compound, space group, functional, volume per atom [Å3/atom], lab value
3R-ScAgO₂, -, r2SCAN, 13.8, -
TaLaO₄, "Cmc2₁, #36", r2SCAN, 13.7, volume 13.61 Å³/atom (diffraction)
anti-Ruddlesden–Popper Ca₄As₂O, "I4/mmm, #139", r2SCAN, 22.6, -
SrBaLi₂F₆, "Fm3̄m, #225", r2SCAN, 11.9, -
CeNa₂Se₃, "Cmmm, #65", r²SCAN+rVV10, 28.2, -
AlAu₂Y, "P6₃/mmc, #194", PBE, 20.4, -
Th₂HgN₂S₂, "P4₂/nmc, #137", HSE06, 20.6, -
Ti₁₂Hg₇Sr₅O₃₆, "P1̄, #2", r2SCAN, 11.6, -
Ni₁₂La₂P₅, "P2₁/m, #11", r2SCAN, 13.1, -
Mo2N, I41/amd, r2SCAN, 11.9, volume 11.76 Å³/atom (diffraction)
R-Nb₂O₅, -, r²SCAN+rVV10, 13.9, volume 14.64 Å³/atom (diffraction)
La₂BrF₇, "Cm, #8", r²SCAN+rVV10, 15.3, -
LaAg3Al2, P6/mmm, r2SCAN, 20.2, volume 20.21 Å³/atom (diffraction)
Al6PbSi4, R-3c, r2SCAN, 18.3, -
Zn₂Sr, "P6/mmm, #191", PBEsol, 24.1, Zn2Sr (Imma): volume 24.28 Å³/atom (diffraction)
rock-salt ThGe, -, r2SCAN, 28.3, volume 27.63 Å³/atom (diffraction)
C15 Be₂Ta, -, r2SCAN, 11.5, -
Be₂LiKF₆, "P1, #1", r²SCAN+rVV10, 12.2, -
Li₇NBr₄, "Imm2, #44", r2SCAN, 18.9, -
Sn₂KAs₂, "P6₃/mmc, #194", r²SCAN+rVV10, 28.0, -
IrSnAs, F-43m, r2SCAN, 19.8, -
Dy₅S₇, "C2/m, #12", r2SCAN, 22.7, -
KCa3N, P63/mmc, r²SCAN+rVV10, 36.6, -
CuLiSb, "F4̄3m, #216", r2SCAN, 18.1, -
MgSb2, P-3m1, r2SCAN, 27.5, -
double perovskite MnNiLa₂O₆, "P2₁/c, #14", r²SCAN+U, 11.7, -
MoSeS, "P6̄m2, #187", HSE06+D3, 17.7, -
ZnNaP, "Pnma, #62", optB86b-vdW, 17.6, -
MgHfZr, Cmcm, r2SCAN, 22.3, -
NiLiN, "P6̄m2, #187", PBEsol, 12.4, -
Zn₃Ta, "Pm3̄m, #221", r2SCAN, 14.7, -
RaSeO₄, "I4₁/a, #88", r2SCAN, 16.9, -